With mBEEF, we obtain for substitutional hafnium on the gold site in TiAu4 (I4/m) (25% Hf doping) a density of states within about 0.4 eV of the Fermi level of 0.704 states/eV per atom.
Calculations on Ca5ZnO6 (C2/m) with GGA-PBEsol yield a bulk modulus of 122 GPa.
With r²SCAN, we obtain for a (001)-oriented surface of RbSnCl3 (P21/m) (slab thickness = 7.8 Å) a calculated smallest direct gap of 4.463 eV.
With DFT-LDA, we obtain for a neutral Mg-on-Ga antisite (6-fold site) in MgNi6Ga8 (R-3) (30-atom cell, from the pure elements) (remark: doubtful: it includes the strain energy of another functional's geometry) a defect formation energy of 0.66 eV.
Calculations on a (100)-oriented surface of RbAu2PSe4 (I222) (slab thickness = 12.8 Å) with PBEsol+D3(BJ) (remark: doubtful: it includes the strain energy of another functional's geometry) yield a surface energy of 0.55 J/m2.
With PET-OMat-S (machine-learned potential), we obtain for PtNiAgAl3 (P3m1) a shear modulus (Hill average) of 41.38 GPa, a Young's modulus (Hill average) of 111.4 GPa, an elastic constant C11 of 153.7 GPa, an elastic constant C12 of 96.39 GPa, an elastic constant C13 of 93.92 GPa and an elastic constant C33 of 218.7 GPa.
With MS1, we obtain for a (110)-oriented surface of ScZrPtPd (F-43m) (slab thickness = 7.0 Å) a density of states within about 0.2 eV of the Fermi level of 0.572 states/eV per atom.
With AM05, we obtain for LaScZn2 (P4/mmm) (remark: doubtful: it includes the strain energy of another functional's geometry) an energy of formation of -0.25 eV/atom.
With SOGGA, we obtain for rock-salt PbSe a calculated widest gap near the Fermi level of 0.252 eV and a calculated gap between filled and empty levels of 0.252 eV. Experiment gives PbSe (Fm-3m) a band gap of 0.27 eV (powder, diffuse reflectance).
With HSE, we obtain for substitutional iron on the cobalt site in Rb2CoSe2 (Ibam) (1-in-6 replacement) (remark: not the ground state) a lattice constant a of 7.238 Å, a lattice constant b of 13.74 Å, a lattice constant c of 6.603 Å, a mean distance from the doped site to its 4 nearest neighbours of 2.535 Å and a change in volume per atom of 0.308 %.
Calculations on 1T-TiTe2 (P-3m1) with r²SCAN+D3(BJ) yield a density of states within about 0.4 eV of the Fermi level of 0.461 states/eV per atom.
With WC, we obtain for a neutral vacant niobium site in Sr2CaNbO6 (P21/c) (pure-element reservoirs, 40-atom supercell) (remark: doubtful: it includes the strain energy of another functional's geometry) a defect formation energy of 11.14 eV.